crystal  symmetry  system  experimental value  functional  remark  result
Sn2C3  R3m  2 GPa  -  r2SCAN meta-GGA  -  unit-cell parameter a 3.131 angstrom; c 50.00 angstrom; ρ 6.420 g/cm3; mean distance to the closest neighbouring atom 1.916 angstrom; average distance from the Sn site to its first coordination shell 2.113 angstrom
Zn12Mn  Im-3  -  -  optB88-vdW  -  net magnetic moment μ 0.2 Bohr magnetons per atom
SnBi2CaO6  P-6m2  -  -  HSE06 hybrid DFT  -  calculated Eg (direct) 2.233 eV
PdPtCo2  Pmmm  -  -  GGA-PBEsol  without LO-TO splitting  maximum zone-center phonon frequency (no LO-TO splitting) 233 cm⁻¹
Sc2TlRbTe4  P-6m2  -  -  GAM  -  wavenumber of the lowest-lying optical phonon at the Brillouin zone centre (negative if imaginary) 26.84 cm⁻¹
Au2Se  P-3m1  -  -  r2SCAN meta-GGA  -  density of states within about 0.2 eV of the Fermi energy 0.520 states/eV per atom; average vF 8.548 10⁵ m/s; Hill-averaged shear modulus GH 23.44 GPa; isotropic Young's modulus in the Voigt–Reuss–Hill (VRH) scheme 65.54 GPa; C11 134.8 GPa; C12 77.09 GPa
CrTi3C4  R-3m  -  -  SevenNet-0 (machine-learned potential)  -  Hill-averaged shear modulus GH 137.3 GPa; isotropic Young's modulus in the Voigt–Reuss–Hill (VRH) scheme 354.9 GPa; C11 454.2 GPa; C12 183.4 GPa; C13 215.3 GPa; C33 430.2 GPa
L12 Co3Ti  -  under biaxial strain of +1.5% in the (110) plane  -  GGA-PBEsol  -  density of states within about 0.2 eV of the Fermi energy 1.222 states/eV per atom; average vF 2.308 10⁵ m/s; spin polarisation near the Fermi level -60.84 %; maximum atom-resolved spin moment 1.086 μ_B; strain energy 4.670 meV atom⁻¹; average in-plane normal stress (+ tensile, − compressive) 5.561 GPa
Ga4Zn2Ir8MgLi  I4/mmm  -  -  MACE-MPA-0 (machine-learned potential)  -  wavenumber of the lowest-lying optical phonon at the Brillouin zone centre (negative if imaginary) 73.86 cm⁻¹
AlZr3N  Cmcm  uniaxial [001] strain of +3%  AlZr3N (Cmcm): a = 3.369, b = 11.498, c = 8.982 Å (single crystal, single-crystal X-ray diffraction, on the paper's own axes)  r2SCAN meta-GGA  -  unit-cell parameter a 3.349 angstrom; cell parameter along the b axis 11.45 angstrom; c 9.257 angstrom; ρ 5.887 g/cm3; mean distance to the closest neighbouring atom 2.403 angstrom; smallest first-neighbour distance of zirconium 2.249 angstrom
AuCd-type PtMo  -  uniaxial [100] strain of -0.5%  -  GGA-PBEsol  -  volume 15 Å³/atom
GaMnB  Cmmm  -  -  MACE-MPA-0 (machine-learned potential)  -  volume 11 Å³/atom